Simulation summary

intermetallic CaPtPb (No. 62); DFT (r2SCAN); ΔEf: -0.80 eV per atom
LiCu2VO4 (lithium copper vanadium oxide) (No. 31); DFT (r2SCAN); ρ: 4.65 g cm⁻³; E_hull (compound itself excluded from the hull): 35 meV/atom; cohesive energy of the solid: 4.92 eV per atom
TiIrP (Pnma), no spin; DFT (r2SCAN); ρ: 10.84 g cm⁻³; cohesive energy of the solid: 6.20 eV per atom; density of states at the Fermi energy: 0.196 per eV per atom
Rb2ZrO3 (rubidium zirconium oxide) (No. 12); r2SCAN+rVV10; ΔEf: -2.64 eV per atom
SrNi5P3 (strontium nickel phosphide) (No. 63); DFT (r2SCAN); magnetic moment per atom: 0.00 μ_B/atom
Nd2LuO4I (No. 123); DFT (PBE); ρ: 6.99 g cm⁻³; E_hull (compound itself excluded from the hull): 157 meV/atom
Rb3(OH)3·2H2O (Pm); DFT (PBEsol); average volume per atom: 12.4 Å³ per atom
chalcopyrite TlCuSe2; DFT (PBE); magnetic moment per atom: 0.00 μ_B/atom
HfNbSCl7 (No. 5); r2SCAN+rVV10; ρ: 3.28 g cm⁻³; E_hull (compound itself excluded from the hull): 47 meV/atom; cohesive energy of the solid: 4.34 eV per atom
Li2ZnO2 (lithium zinc oxide) (No. 166); DFT (r2SCAN); calculated direct gap Eg^dir: 3.13 eV
intermetallic YCo2 (No. 191), no spin; DFT (r2SCAN); ΔEf: 0.12 eV per atom
SrRuSi3 (strontium ruthenium silicide) (No. 107); DFT (PBE); ρ: 4.93 g cm⁻³; E_hull (compound itself excluded from the hull): 76 meV/atom; cohesive energy of the solid: 4.85 eV per atom; density of states at the Fermi energy: 0.44 per eV per atom
2H-WTe2 (P63/mmc); r2SCAN+rVV10; area-normalized exfoliation energy: 23.0 meV Å⁻²
Li2MgSiO4 (No. 74); r2SCAN+U; average volume per atom: 10.6 Å³ per atom [measured: Li2MgSiO4 (P21/c): volume = 10.51 Å³/atom (diffraction)]
Li3YSb2 (lithium yttrium antimonide) (No. 164), no spin; DFT (r2SCAN); calculated bandgap energy: 0.06 eV
KSc2InSe4 (potassium scandium indium selenide) (No. 12); r2SCAN+rVV10; ΔEf: -1.63 eV per atom